Simulation summary

HSEsol predicts that La4 O12 Ti3 (R-3) has a computed bandgap energy of 4.60 eV. In the lab, La4 O12 Ti3 (R-3) shows a band gap of 3.9 eV (powder, diffuse reflectance).
r2SCAN predicts that In1 S2 Te1 (R-3m) has a computed bandgap energy of 0.00 eV.
HSE06 predicts that Ba1 Nd2 S4 (I-42d) (remark: 4f levels left out) has a computed bandgap energy of 2.77 eV.
rev-vdW-DF2 gives CO2-III (Cmce) a computed bandgap energy of 6.41 eV.
HSE06 predicts that Rb4P2Se9 (C2/c) has a computed bandgap energy of 2.38 eV.
r2SCAN predicts that BaAu2O4 (I41/a) has a computed bandgap energy of 1.84 eV.
HSE06 predicts that NaP (P212121) has a computed bandgap energy of 1.59 eV.
HSE06 predicts that ordered CaHg0.5Zn0.5S2 (I-42m) has a computed bandgap energy of 2.55 eV.